Computed values

Calculations on InGaCrAlO6 (R3) (ferromagnetic alignment) with r²SCAN yield a total magnetic moment per atom of 0.30 μB per atom.
Calculations on Cs2ScI5 (P4/mmm) (-0.75% uniaxial strain along [001]) with MS-PBEl (remark: doubtful) yield a harmonic mean of the directional hole effective masses of 1.244 mₑ.
With r²SCAN, we obtain for a 2D sheet of tungsten molybdenum sulfide WMo2S6 an E_vac − E_CBM of 4.41 eV.
With GGA-PBEsol, we obtain for Zn3STe2 (P3m1) (under uniaxial strain of -0.5% in the [1-100] direction) a strain energy per atom of 0.167 meV/atom and a uniaxial stress σ (positive in tension) of -0.339 GPa.
Calculations on the potassium titanium telluride KTiTe2 (R3m) (same cell size and shape as KZrTe2) with GGA-PBEsol yield a bulk modulus B of 27 GPa.
With PET-OMat-S (machine-learned potential), we obtain for Al7P4Sb3 (R3) a C44 of 33.51 GPa, a polycrystalline Poisson's ratio ν (Hill average) of 0.256, a HV (empirical estimate) of 5.717 GPa, a longitudinal wave velocity of the polycrystalline aggregate of 5.914 km/s, a S-wave velocity of the polycrystalline material of 3.387 km/s and a Debye temperature ΘD from the average sound velocity of 386.4 K.
Calculations on CuS2 (copper disulphide) (R-3m) with r2SCAN+D3(BJ) yield a V/N of 16.0 Å³ per atom. Experimentally, CuS2 (P21) has a volume of 15.50 Å³/atom (293 K, diffraction).
With GGA-PBEsol, we obtain for NiGe (Pm-3m) a V/N of 12.6 Å³ per atom. When NiGe (Pnma) is measured, the volume is 13.40 Å³/atom (diffraction).